First-principles data

With PBEsol, we obtain for orthorhombic W₅Ta (space group No. 65) a near-Fermi-level density of states (DOS, window half-width ≈ 0.2 eV) of 0.415 states/eV per atom.
Calculations on Ta (space group Fm-3m) with r2SCAN yield a near-Fermi-level density of states (DOS, window half-width ≈ 0.2 eV) of 1.106 states/eV per atom and an average v_F of 5.824 10⁵ m/s.
Calculations on B11 ZrAg (biaxially strained by -0.5% in the (100) plane) with r2SCAN+rVV10 yield a near-Fermi-level density of states (DOS, window half-width ≈ 0.2 eV) of 0.539 states/eV per atom and an average v_F of 5.015 10⁵ m/s.
With r2SCAN, we obtain for trigonal CoCuAl (space group No. 156) a near-Fermi-level density of states (DOS, window half-width ≈ 0.2 eV) of 0.393 states/eV per atom, an average v_F of 4.783 10⁵ m/s, a spin polarization near the Fermi level of -6.65 % and a largest local spin magnetic moment μ_spin of 1.479 Bohr magnetons.
With PBEsol, we obtain for hcp chromium metal a near-Fermi-level density of states (DOS, window half-width ≈ 0.2 eV) of 1.562 states/eV per atom, an average v_F of 3.198 10⁵ m/s and an energy relative to bcc of 420.7 meV atom⁻¹.
In the lab, Mn (α, I-43m) shows a shear modulus of 79.5 GPa. In the lab, Mn (α, complex cubic, I-43m) shows a Young's modulus of 200 GPa. Calculations on cubic manganese metal (space group No. 225) with PBE (remark: doubtful) yield a near-Fermi-level density of states (DOS, window half-width ≈ 0.2 eV) of 1.492 states/eV per atom, an average v_F of 3.981 10⁵ m/s, a Voigt–Reuss–Hill shear modulus of 135.2 GPa, a Young's modulus E in the Hill approximation of 350.1 GPa, a C11 of 404.0 GPa and a C12 of 224.1 GPa.
With PBEsol, we obtain for tetragonal Ta₃W₃N₄ (space group No. 99) a near-Fermi-level density of states (DOS, window half-width ≈ 0.2 eV) of 0.289 states/eV per atom.
Calculations on tetragonal KWN₂F (space group No. 123) with PBEsol yield a near-Fermi-level density of states (DOS, window half-width ≈ 0.2 eV) of 0.292 states/eV per atom.
Calculations on beta-tin with revTPSS yield a near-Fermi-level density of states (DOS, window half-width ≈ 0.2 eV) of 0.479 states/eV per atom and an average v_F of 12.78 10⁵ m/s.
Calculations on AgInS2 (space group R-3m) with PBEsol (remark: doubtful) yield a near-Fermi-level density of states (DOS, window half-width ≈ 0.2 eV) of 0.148 states/eV per atom and an average v_F of 3.601 10⁵ m/s.
Calculations on tetragonal Sr₂TiNbO₆ (space group No. 87) (ε_[100] = -1%, uniaxial) with PBEsol yield a near-Fermi-level density of states (DOS, window half-width ≈ 0.2 eV) of 0.211 states/eV per atom, a total energy per atom referenced to zero strain of 1.065 meV atom⁻¹ and a stress along the uniaxial loading direction (positive for tension) of -2.434 GPa.
With PBE, we obtain for SnSi2 (space group I4/mmm) (-1.5% biaxial strain in the (110) plane) a near-Fermi-level density of states (DOS, window half-width ≈ 0.2 eV) of 0.447 states/eV per atom and an average v_F of 13.08 10⁵ m/s.
Calculations on ZrWN2 (space group P-3m1) with LDA yield a near-Fermi-level density of states (DOS, window half-width ≈ 0.2 eV) of 0.301 states/eV per atom and an average v_F of 3.578 10⁵ m/s.
When MnAuSb (F-43m) is measured, the ordered moment is 4.2 μB (for Mn). Calculations on MnAuSb (space group F-43m) with PBE (remark: not the ground state) yield a near-Fermi-level density of states (DOS, window half-width ≈ 0.2 eV) of 0.477 states/eV per atom, an average v_F of 4.462 10⁵ m/s, a spin polarization near the Fermi level of -35.43 %, a largest local spin magnetic moment μ_spin of 4.151 Bohr magnetons, a Drude plasma energy ħω_p averaged over directions of 3.948 eV and a directionally averaged resistivity–mean free path product of 19.54 10⁻¹⁶ Ω m².
Calculations on Cu4InBi (space group P-6m2) (at 8 GPa) with PBE yield a near-Fermi-level density of states (DOS, window half-width ≈ 0.2 eV) of 0.320 states/eV per atom.
With r2SCAN, we obtain for a sheet of molybdenum ditelluride (uniaxially strained by +6% along a shortest lattice vector) (remark: doubtful) a near-Fermi-level density of states (DOS, window half-width ≈ 0.2 eV) of 0.113 states/eV per atom.
With PBEsol, we obtain for rock-salt lanthanum phosphide (remark: doubtful) a near-Fermi-level density of states (DOS, window half-width ≈ 0.2 eV) of 0.116 states/eV per atom.
With rSCAN, we obtain for orthorhombic PdAuSn₈ (space group No. 21) (biaxially strained by +1.6% in the (010) plane) a near-Fermi-level density of states (DOS, window half-width ≈ 0.2 eV) of 0.365 states/eV per atom and a mean in-plane normal stress in the tension-positive convention of 1.550 GPa.
Calculations on cubic Ni₃Au (space group No. 225) with LDA yield a near-Fermi-level density of states (DOS, window half-width ≈ 0.2 eV) of 1.611 states/eV per atom, an average v_F of 1.957 10⁵ m/s, a spin polarization near the Fermi level of -58.46 % and a largest local spin magnetic moment μ_spin of 0.514 Bohr magnetons.
Calculations on orthorhombic FeCoPdNi (space group No. 47) with WC yield a near-Fermi-level density of states (DOS, window half-width ≈ 0.2 eV) of 0.719 states/eV per atom, an average v_F of 3.623 10⁵ m/s, a spin polarization near the Fermi level of -56.16 % and a largest local spin magnetic moment μ_spin of 2.867 Bohr magnetons.
Calculations on trigonal Ge₂Al₂Te₅ (space group No. 164) (at the lattice parameters of Ge₂Ga₂Te₅) with rev-vdW-DF2 (remark: doubtful) yield a near-Fermi-level density of states (DOS, window half-width ≈ 0.2 eV) of 0.125 states/eV per atom.
With r2SCAN, we obtain for NiPtGeSi (space group Pmn21) a near-Fermi-level density of states (DOS, window half-width ≈ 0.2 eV) of 0.280 states/eV per atom.
With PBEsol, we obtain for tetragonal CuIn (space group No. 123) a near-Fermi-level density of states (DOS, window half-width ≈ 0.2 eV) of 0.370 states/eV per atom.
With PW91, we obtain for orthorhombic tungsten diphosphide a near-Fermi-level density of states (DOS, window half-width ≈ 0.2 eV) of 0.174 states/eV per atom.
With r2SCAN+rVV10, we obtain for trigonal PbSi₂CGe₂ (space group No. 156) (biaxially strained by +0.8% in the (0001) plane) a near-Fermi-level density of states (DOS, window half-width ≈ 0.2 eV) of 0.216 states/eV per atom, a total energy per atom referenced to zero strain of 1.224 meV atom⁻¹ and a mean in-plane normal stress in the tension-positive convention of 1.445 GPa.
With PBEsol, we obtain for Sr2CeWS6 (space group P4/mmm) (remark: doubtful) a near-Fermi-level density of states (DOS, window half-width ≈ 0.2 eV) of 0.471 states/eV per atom and a largest local spin magnetic moment μ_spin of 0.304 Bohr magnetons.
With WC, we obtain for TaRhCo2 (space group P4/mmm) a near-Fermi-level density of states (DOS, window half-width ≈ 0.2 eV) of 0.820 states/eV per atom and an average v_F of 3.160 10⁵ m/s.
With r2SCAN, we obtain for tetragonal SrSnSi₂ (space group No. 123) (under 0.5 GPa pressure) a near-Fermi-level density of states (DOS, window half-width ≈ 0.2 eV) of 0.390 states/eV per atom.
Experiment gives Li (Im-3m) a plasma energy of 6.4 eV (by fitting optical data) and a plasma energy of 6.4 eV (Drude fit to optical data). With PBE, we obtain for hcp Li (space group P63/mmc) a near-Fermi-level density of states (DOS, window half-width ≈ 0.2 eV) of 0.487 states/eV per atom, a Drude plasma energy ħω_p averaged over directions of 6.559 eV, an intraband plasma energy for polarisation parallel to the basal plane of 6.519 eV, a c-axis unscreened plasma energy of 6.637 eV, a directionally averaged resistivity–mean free path product of 9.567 10⁻¹⁶ Ω m² and a basal-plane ρλ of 9.584 10⁻¹⁶ Ω m².
Calculations on orthorhombic Ru₃Pt (space group No. 25) with PBE+SOC yield a near-Fermi-level density of states (DOS, window half-width ≈ 0.2 eV) of 1.079 states/eV per atom and an average v_F of 3.727 10⁵ m/s.
Calculations on hexagonal niobium phosphide (space group No. 187) (biaxially strained by -0.75% in the (10-10) plane) with PBEsol yield a near-Fermi-level density of states (DOS, window half-width ≈ 0.2 eV) of 0.294 states/eV per atom, an average v_F of 3.135 10⁵ m/s, a total energy per atom referenced to zero strain of 2.326 meV atom⁻¹ and a mean in-plane normal stress in the tension-positive convention of -2.850 GPa.
Calculations on GaAlNSb (space group Pmm2) with PBE (remark: doubtful) yield a near-Fermi-level density of states (DOS, window half-width ≈ 0.2 eV) of 0.315 states/eV per atom.